We ran DFT-r2SCAN on alpha-molybdenum diboride (P6/mmm, hexagonal) and found that its cell parameter a is 3.017 Å, its unit-cell edge length c is 3.324 Å, its theoretical density is 7.451 g/cc, its average nearest-neighbour interatomic distance is 1.964 Å, its minimum first-shell coordination distance d_min of Mo is 2.408 Å and its maximum first-shell bond length around molybdenum is 2.408 Å. When MoB2 (P6/mmm) is measured, a = 3.039 Å (powder, 300 K, X-ray diffraction) and the density is 8 g/cm³ (hexagonal).